Simulation summary

Formula & Space group & Case & experiment & Theory & Remark & Result \\
\hline
tetragonal Mo3 Si4 & I4/mmm, #139 & - & - & r2SCAN & - & current spin polarization P (majority minus minority) 0.00 %; lowest plasma frequency ω$_{p}$ along any direction 2.33 eV; maximum plasma frequency over all directions 2.37 eV; ρλ 34.5 10⁻¹⁶ Ω m²; resistivity–mean free path product along the most favorable axis 34.2 10⁻¹⁶ Ω m²; resistivity–mean free path product along the least favorable axis 35.3 10⁻¹⁶ Ω m² \\
monoclinic Al1 Fe2 Pt3 & P2/m, #10 & (001) surface & - & r2SCAN & - & work function φ 4.77 eV \\
brownmillerite Sr2In2O5 & Ima2 & (010) surface & - & r2SCAN & may be polar & γ$_{surf}$ 1.63 J/m² \\
orthorhombic Ge1 O5 Pb3 & Pmc2$_{1}$, #26 & - & - & G0W0 with spin-orbit coupling & - & calculated band-gap energy 3.22 eV \\
tetragonal Hg3 S1 Te2 & P$\bar{4}$m2, #115 & - & - & r²SCAN+rVV10 & - & E$_{form}$ -0.16 eV atom⁻¹ \\
BaSO4 & Pnma & (110) surface & - & r2SCAN & - & γ$_{surf}$ 0.50 J/m² \\
cubic O7 Sm2 Zr2 & Fd$\bar{3}$m, #227 & - & bulk modulus = 173 GPa (ultrasonic pulse-echo) & r2SCAN & - & bulk modulus 178 GPa \\
Na26Li2Mg24RhBi25 & P4 & - & - & r²SCAN+rVV10 & - & V/N 28.0 Å^3/atom \\